First-principles data

IrPtCo6Si4 in Pm, (001) in-plane biaxial strain of +0.5% by DFT-r2SCAN => density of states within about 0.4 eV of the Fermi energy 0.546 states/eV per atom, spin polarization around the Fermi energy -33.98 %, max. atomic spin moment ms 1.269 μB
FeCoPd in Pnma by DFT-PBEsol => density of states within about 0.4 eV of the Fermi energy 0.992 states/eV per atom, spin polarization around the Fermi energy -54.18 %, shear modulus (VRH average) 57.26 GPa, VRH Young's modulus 156.7 GPa, max. atomic spin moment ms 2.765 μB, Poisson's ratio (Hill) 0.368
Cu2PbSeS2 in Cc, fixed Cu2GeSeS2 cell by DFT-PBEsol => density of states within about 0.4 eV of the Fermi energy 0.418 states/eV per atom, shear modulus (VRH average) 11.72 GPa, VRH Young's modulus 33.91 GPa, Poisson's ratio (Hill) 0.447, polycrystalline longitudinal sound velocity 4.186 km s⁻¹, polycrystalline shear wave velocity 1.296 km s⁻¹
MnTaMoIr in P4_2/mmc by rVV10 => density of states within about 0.4 eV of the Fermi energy 0.598 states/eV per atom, spin polarization around the Fermi energy 47.20 %, max. atomic spin moment ms 3.146 μB, M_orb for the most magnetic atomic species 0.090 μB, energy relative to the ordered F-43m structure -38.92 meV atom⁻¹
CdCr2Te4 in Fd-3m by BLYP => density of states within about 0.4 eV of the Fermi energy 0.162 states/eV per atom, spin polarization around the Fermi energy 58.06 %, max. atomic spin moment ms 3.237 μB
Sb4MnSe8 in R-3m, (0001) in-plane biaxial strain of +1.6% by DFT-r2SCAN => density of states within about 0.4 eV of the Fermi energy 0.410 states/eV per atom, spin polarization around the Fermi energy 11.36 %, max. atomic spin moment ms 4.265 μB, strain energy per atom 3.407 meV atom⁻¹, mean in-plane stress σ∥ (positive = tensile) 1.323 GPa
L10 PtMn, [100] axis strained uniaxially by +2.25% by DFT-r2SCAN (remark: doubtful: the run may have ended in a false, metastable or unconverged electronic or spin state) => density of states within about 0.4 eV of the Fermi energy 0.348 states/eV per atom, max. atomic spin moment ms 3.926 μB; vs measured: unstrained PtMn (P4/mmm): ordered moment 4.3 μB (for Mn, at room temperature)
Mo3Co4Ni5 in P4/mmm by DFT-PBEsol => density of states within about 0.4 eV of the Fermi energy 1.285 states/eV per atom
K2VBr6 in Fm-3m, spins ferromagnetic by mBEEF => density of states within about 0.4 eV of the Fermi energy 0.455 states/eV per atom, spin polarization around the Fermi energy 96.25 %, max. atomic spin moment ms 1.322 μB
CuRuNb2 in P4/mmm by DFT-r2SCAN => density of states within about 0.4 eV of the Fermi energy 0.905 states/eV per atom
Ti2VSnSe8 in P3m1, fixed W2VSnSe8 cell by TM => density of states within about 0.4 eV of the Fermi energy 0.392 states/eV per atom, spin polarization around the Fermi energy 34.69 %, max. atomic spin moment ms 1.222 μB
GaBNSb in P3m1, at p = 4.5 GPa by DFT (LDA) => density of states within about 0.4 eV of the Fermi energy 0.145 states/eV per atom
SrMoFeP2 in I-4m2, spins parallel by mBEEF => density of states within about 0.4 eV of the Fermi energy 0.470 states/eV per atom, spin polarization around the Fermi energy -24.51 %, max. atomic spin moment ms 2.294 μB
LuNbSe4 in C2/c by WC => density of states within about 0.4 eV of the Fermi energy 0.142 states/eV per atom
Nb3Mo2VC2N4 in Cm by HSE12s => density of states within about 0.4 eV of the Fermi energy 0.266 states/eV per atom
ordered Hf0.5Zr0.5C in P3m1 by WC => density of states within about 0.4 eV of the Fermi energy 0.176 states/eV per atom